compound  symmetry  case  method  remark  result  observed
ordered BeTe0.25Se0.75  P-43m  -  DFT-PBEsol  -  volumetric mass density 4.574 g/cm3; average nearest-neighbour interatomic distance 2.263 Å; lattice parameter along the a axis 5.259 Å; average bond length from Te to its 4 closest atoms 2.370 Å; average bond length from Se to its 4 closest atoms 2.248 Å  -
zinc telluride (ZnTe)  R3m  -  PET-OMAD-S (machine-learned potential)  -  V/N 28.0 Å³ per atom  ZnTe (F-43m): volume 28.22 Å³/atom (diffraction)
In2GaP2As  I-4m2  -  DFT-PBEsol  without LO-TO splitting  ω_max(Γ) 327 cm^-1  -
half-Heusler ZrCoSb  -  fixed ZrCoBi cell  AM05  -  magnetization M 0.00 μ_B/atom  -
YGa2  P6/mmm  (0001)-plane biaxial strain: +3.6%  PET-OMAD-S (machine-learned potential)  -  frequency of the lowest Γ-point optical mode (negative values denote imaginary frequencies) 29.61 cm^-1  -
ordered Sn0.5Ge0.25Si0.25  P-4m2  +2% uniaxial strain parallel to [001]  DFT-PBEsol  -  Hill shear modulus 32.34 GPa; polycrystalline Young's modulus (Hill) 80.92 GPa; c11 102.5 GPa; c12 24.04 GPa; c13 36.64 GPa; c33 88.34 GPa  -
WSiC2  P63mc  -  PET-OMAD-S (machine-learned potential)  -  formation energy per atom 0.29 eV/atom  -
L10 NiCu  P4/mmm  -  DFT (LDA)  doubtful  DOS near EF (about ±0.2 eV) 1.089 states/eV per atom  -
Li2PtAl  F-43m  -  LDA (VWN)  -  DOS near EF (about ±0.2 eV) 0.339 states/eV per atom; mean Fermi velocity ⟨vF⟩ 8.639 10⁵ m/s  -
Hf2TiSi3  P-3m1  -  PET-MAD-S 1.6 (machine-learned potential)  -  c44 104.5 GPa; VRH Poisson's ratio 0.333; longitudinal wave velocity of the polycrystalline aggregate 4.991 km s⁻¹; polycrystalline shear wave velocity 2.496 km s⁻¹; θD from the mean sound velocity 318.8 K  -
hcp rhenium  -  (0001)-plane biaxial strain: +1.2%  DFT-PBE  -  computed band gap 0.00 eV  unstrained Re (P63/mmc): band gap 0 eV (a metal, no gap)
fluorite-type PtAl2  Fm-3m  at 4.5 GPa  DFT-PBEsol  -  frequency of the lowest Γ-point optical mode (negative values denote imaginary frequencies) 254.2 cm^-1; 300 K electron mean free path 13.80 nm  -